Simulation summary

DFT-PBE run on Ba3HfZr2O9 [P4/mmm], Pb substituting for Ba (site 1 of 2), 1 in 6 finished: cell parameter a = 4.221 Å, lattice constant c = 12.66 Å, avg. dopant–NN distance (12 neighbors) = 3.021 Å, volume change per atom = -0.230 %
DFT-PBE run on NbN [I41md], Si substituting for N, 1 in 18 finished: cell parameter a = 2.936 Å, lattice constant c = 10.45 Å, avg. dopant–NN distance (6 neighbors) = 2.384 Å, volume change per atom = 2.983 %
MACE-MPA-0 (machine-learned potential) run on orthorhombic HfN5NbTi3 [Imm2, no. 44] finished: B0 = 256 GPa
DFT-PBE run on monoclinic Mo4Re [C2/m, no. 12], (100) surface plane, 12.7 Å film finished: electronic density of states near the Fermi level (within about 0.2 eV) = 0.832 states/eV per atom
LAK run on tetragonal Ag2Al3Ni [P4/mmm, no. 123], neutral Ag(Ni) defect, 24-atom cell, from the pure elements (remark: doubtful: it includes the strain energy of another functional's geometry) finished: ΔEf = 2.5 eV
DFT-PBEsol run on NaLaNi4Si2 [P-6m2] finished: electronic density of states near the Fermi level (within about 0.4 eV) = 0.639 states/eV per atom
DFT-r2SCAN run on monoclinic C4CaMg [Cm, no. 8], neutral V(C) defect (site 4 of 4), 24-atom cell, from the pure elements (remark: doubtful: it includes the strain energy of another functional's geometry) finished: ΔEf = 2.8 eV
rVV10 run on rock-salt PbSe, (110) surface plane, 8.8 Å film finished: electron affinity χ = 3.8 eV; vs measured: PbSe (Fm-3m): electron affinity = 4.2 eV
DFT-PBEsol run on hexagonal HfSi [P6_3/mmc, no. 194], (10-10) surface plane, 9.7 Å film (remark: doubtful: it includes the strain energy of another functional's geometry) finished: surface energy σ = 1.5 J/m²
r2SCAN+D3(BJ) run on tetragonal CuTh2 [I4/mcm, no. 140], (101) surface plane, 11.1 Å film finished: vacuum work function = 3.2 eV
r2SCAN+SOC run on orthorhombic B4ThW [Cmmm, no. 65] (remark: doubtful: it includes the strain energy of another functional's geometry) finished: E_f = -0.6 eV atom⁻¹
DFT-PBE run on tetragonal C7Si [P-42m, no. 111], B(C) defect (site 1 of 3), under +0.8% of biaxial strain in the (001) plane, 1 in 28 finished: cell parameter a = 3.842 Å, lattice constant c = 3.808 Å, avg. dopant–NN distance (4 neighbors) = 1.715 Å, volume change per atom = 0.303 %
DFT-r2SCAN run on tetragonal AlF6Y [P4/mmm, no. 123] finished: mass per unit volume = 2.971 g/cm3, mean nearest-neighbour distance = 1.879 Å, mean nearest-neighbour (NN) distance of yttrium for a coordination number of 6 = 2.138 Å, mean nearest-neighbour (NN) distance of aluminum for a coordination number of 6 = 1.868 Å
DFT-PBE run on rhombohedral C2CrTi [R-3m, no. 166], (11-20) surface plane, 7.3 Å film (remark: doubtful) finished: electronic density of states near the Fermi level (within about 0.2 eV) = 0.558 states/eV per atom
GW (G₀W₀@PBE) run on CsGaS2-mC16 finished: calculated band gap = 4.8 eV
GFN1-xTB (tight binding) run on SSe5TiW2, 2D slab finished: mixing enthalpy ΔH_mix with respect to Ti3SSe5 and W3SSe5 in the same 2D structure = 66.36 meV per atom
PBE+rVV10L run on Ti4InAlC2 [P-6m2], Si substituting for Al, 1 in 4 finished: electronic density of states near the Fermi level (within about 0.4 eV) = 0.350 states/eV per atom
DFT-HSE06 run on orthorhombic HfO4Zr [Pmmn, no. 59], neutral Hf(Zr) defect, 48-atom cell finished: calculated widest gap in the density of states around EF = 5.877 eV, calculated HOMO-LUMO energy gap ΔEHL = 5.877 eV
PET-MAD-S 1.6 (machine-learned potential) run on HgZnSTe [Cm] finished: V/N = 27 Å³ per atom
DFT-r2SCAN run on orthorhombic Al2CoCuRu2 [Cmmm, no. 65], (100) surface plane, 6.2 Å film (remark: doubtful) finished: vacuum work function = 4.7 eV
r2SCAN+rVV10 run on hexagonal Mo3S8Ti [P-6m2, no. 187], Nb(Mo) defect (site 2 of 2), 16.7% Nb finished: electronic density of states near the Fermi level (within about 0.4 eV) = 0.221 states/eV per atom
DFT-PBE run on rosiaite-type O6PbSb2, (11-20) surface plane, 5.4 Å film finished: calculated band gap = 2.5 eV; vs measured: O6PbSb2 (P-31m): optical gap = 3.54 eV (taking the edge as indirect, at an unstated temperature, by diffuse reflectance, on a powder)
DFT-r2SCAN run on perovskite AlCTi3, Hf(Ti) defect, 1 in 24 finished: electronic density of states near the Fermi level (within about 0.4 eV) = 0.601 states/eV per atom
vdW-DF-cx run on Cs3ScV2O8 [P-3m1], neutral O vacancy (4-fold site), 28-atom cell, from the pure elements (remark: doubtful: it includes the strain energy of another functional's geometry) finished: ΔEf = 5.7 eV